DFT results

Calculations on cubic tellurium (Pm-3m) with RPBE+D3 yield a density of states within about 0.4 eV of the Fermi level of 0.581 states/eV per atom and an energy relative to the P3121 structure of 42.90 meV/atom.
Calculations on La2ScAlO6 (R-3) (-1% biaxial strain in the (0001) plane) with DFT-PBEsol yield a lattice constant a of 5.501 Å, a lattice constant c of 13.45 Å, a density of 6.299 g/cm³, a mean distance to the nearest neighbour of 2.013 Å, a shortest distance from La to its first shell of neighbours of 2.386 Å and a longest distance from La to its first shell of neighbours of 2.386 Å.
With PW91, we obtain for Cs4BiTaCl12 (R-3m) (remark: doubtful) an electron effective mass of 4.75 electron masses.
With DFT-r2SCAN, we obtain for tetragonal CaHf2O6Pb (P4/mmm) (keeping the CaPbTi2O6 lattice) a calculated band gap of 3.7 eV.
Calculations on monoclinic B2InN3 (C2/m) with r²SCAN+rVV10 yield a volume of 10 Å³ per atom.
With DFT (LDA), we obtain for trigonal N4Ta3W (P-3m1) (keeping the WMo3N4 lattice) a mean distance to the nearest neighbour of 2.149 Å and a mean distance from the Ta site to its 6 nearest neighbours of 2.157 Å.
Calculations on CeMoSi (P4/nmm) with PW91 yield a calculated band gap of 0.0 eV.
With MACE-MPA-0 (machine-learned potential), we obtain for cubic Li2PbSn (Fm-3m) a lowest optical phonon at the zone centre (negative if imaginary) of 54.21 cm⁻¹.
Calculations on Hf2GeSn (R3m) with PET-OMat-S (machine-learned potential) yield a volume of 23 Å³ per atom.
With rev-vdW-DF2, we obtain for tetragonal CGePb2 (P-4m2) (remark: without LO-TO splitting) a highest zone-center phonon of 410 cm⁻¹.
With DFT-PBEsol, we obtain for orthorhombic germanium(IV) oxide (C2221) a volume of 16 Å³ per atom. Experiment gives GeO2 (P42/mnm) a volume of 9.21 Å³/atom (diffraction).
Calculations on S (P3121) with DFT (LDA) (remark: doubtful: it relaxed to a cell whose proportions differ from the given one's by over 8%) yield a bulk modulus of 33 GPa. Experimentally, S (orthorhombic, Fddd) has a bulk modulus of 7.7 GPa.
With PET-OMat-S (machine-learned potential), we obtain for monoclinic AsGaInP (Cm) (-3% biaxial strain parallel to (010), zero out-of-plane strain) an energy relative to the unstrained cell of 21.53 meV/atom and a mean in-plane stress, positive in tension of -4.863 GPa.
With DFT-PBE, we obtain for cubic Mn2NiSe4 (Fd-3m) (remark: doubtful) a magnetic moment of 0.8 μB per atom.
With PET-OMat-S (machine-learned potential), we obtain for TaWCr2P4 (Amm2) a lowest optical phonon at the zone centre (negative if imaginary) of 125.9 cm⁻¹.
With DFT-r2SCAN, we obtain for L12 trinickel aluminide a density of states within about 0.2 eV of the Fermi level of 0.586 states/eV per atom, a mean Fermi velocity of 3.092 10⁵ m/s, a spin polarisation near the Fermi level of -63.97 % and a largest spin moment on one atom of 0.328 μB. In experiments on it, the ordered moment is 0.075 μB (cubic Cu3Au type (L1_2), for Ni, magnetisation).
With r²SCAN+rVV10, we obtain for HfVO4 (Cmmm) (+1.6% uniaxial strain along [100]) a magnetic moment of 0.2 μB per atom.
Calculations on wurtzite MgSe (P63mc) with DFT-PBEsol (remark: without LO-TO splitting) yield a highest zone-center phonon of 289 cm⁻¹.
With SCAN, we obtain for cubic VZn3 (Pm-3m) a density of states within about 0.2 eV of the Fermi level of 0.438 states/eV per atom and a mean Fermi velocity of 3.997 10⁵ m/s.
Calculations on NbZr2W3N6 (P3m1) with DFT-PBE yield a density of 11.55 g/cm³, a mean distance to the nearest neighbour of 2.185 Å, a lattice constant a of 3.134 Å, a lattice constant c of 15.39 Å and a mean distance from the W site to its first shell of neighbours of 2.184 Å.
With DFT-PBEsol, we obtain for monoclinic CuZr (Cm) a volume of 17 Å³ per atom.
With PW91, we obtain for monoclinic BrTa2 (C2/m) a density of states within about 0.2 eV of the Fermi level of 0.759 states/eV per atom and a mean Fermi velocity of 3.791 10⁵ m/s.
Calculations on tetragonal Nb3NiZn (I4mm) (+1.6% axial strain in the [100] direction) with DFT (LDA) yield a density of states within about 0.2 eV of the Fermi level of 0.707 states/eV per atom.
Calculations on trigonal Co2Pd (P-3m1) with DFT-PBE yield a density of states within about 0.2 eV of the Fermi level of 0.811 states/eV per atom, a mean Fermi velocity of 3.951 10⁵ m/s, a spin polarisation near the Fermi level of -59.95 % and a largest spin moment on one atom of 1.808 μB.